Calculated properties

Formula	Space group	Functional	Mean atomic volume [Å3/atom]	expt.
YSbTe4	Pccm	optB86b-vdW	29.7	-
NdPtSe₃	No. 63	r²SCAN	22.1	-
BeAl₂GeN₄	No. 31	r²SCAN	9.8	-
WReB	No. 46	r²SCAN	11.9	-
Cs₂LiCu₅Se₆	No. 115	r²SCAN	23.1	-
TaNbMo2C2N2	Pmm2	r²SCAN	10.6	-
MgBe₄Se₅	No. 4	r2SCAN+rVV10	18.6	-
CsKHgGeTe4	C2/c	r2SCAN+rVV10	38.7	-
Ca₂Pr₃As₄Br	No. 166	r2SCAN+rVV10	27.9	-
GaPa₃N₆	No. 36	r2SCANh	13.9	-
Cu₇MgGe₈O₂₄	No. 10	GGA-PBEsol	12.3	-
Sr3Se8	P21/c	r2SCAN+rVV10	26.9	-
tetragonal diindium trisulfide	-	HSE	24.0	volume 23.49 Å³/atom (293 K, diffraction)
Sc₂SnSe₆	No. 162	r2SCAN+rVV10	24.8	-
wurtsalt ZnZrN₂	No. 156	r²SCAN	12.3	-
GaAl₃N₄	No. 156	r2SCAN+rVV10	10.6	-